DFT results

trigonal Cs8LaFe (P-3m1) by DFT-r2SCAN -> largest atomic moment 3.16 μB, size of the spin polarisation at Fermi level 5 %
monoclinic LaZrPN4 (P2_1/m) by DFT-r2SCAN -> formation energy -1.45 eV per atom
rhombohedral FeVMoO7 (R-3) by r²SCAN+U -> density 2.99 g/cm³, energy above competing phases 22 meV/atom
monoclinic ordered Sr1.25Ca0.75Si (Pm) by DFT-HSE06 -> calculated least direct gap 0.83 eV
monoclinic La2CdIrO6 (P2_1/c) by DFT-PBE -> formation energy -2.13 eV per atom
monoclinic MnFeSiN3 (P2_1) by DFT-r2SCAN -> largest atomic moment 3.59 μB, magnetisation 0.00 T
rhombohedral Zr2B2H3 (R-3m) by DFT-PBE -> volume 8.3 Å³ per atom
orthorhombic (CNCl)3(CO2) (Pmm2) by r²SCAN+D4 -> magnetic moment 0.00 μB per atom
cubic strontium ferrate(IV) (Pm-3m) by PBE+U -> largest atomic moment 3.40 μB, magnetisation 0.79 T, size of the spin polarisation at Fermi level 63 %, lead of parallel spins over the best other order 70 meV per magnetic atom; vs expt.: ordered moment = 2.7 μB (cubic perovskite, for Fe, spiral order, near-stoichiometric oxygen), saturation moment per atom = 0.7 μB (in a saturating field, 4 K, pulsed-field magnetization along [111])
triclinic ZrNbI5 (P-1) by r²SCAN+rVV10 -> volume 33.7 Å³ per atom
Au3I2Cl (Cmme) by rev-vdW-DF2 -> density 8.17 g/cm³, energy above competing phases 21 meV/atom
orthorhombic ordered Cs0.5Rb0.5Au (Amm2) by DFT-PBE -> volume 40.1 Å³ per atom
hexagonal Ba5Al5Sn (P-6m2) by DFT-r2SCAN -> magnetic moment 0.00 μB per atom
hexagonal ThIBr (P6_3/mmc) by r²SCAN+rVV10 -> density 7.30 g/cm³, energy above competing phases 16 meV/atom, cohesive energy 4.53 eV/atom, states at Fermi level 0.31 per eV per atom
hexagonal NiBe3 (P6_3/mmc), non-spin-polarized by DFT-r2SCAN -> volume 8.3 Å³ per atom
IrGe4 (P3121) by DFT-r2SCAN -> formation energy -0.12 eV per atom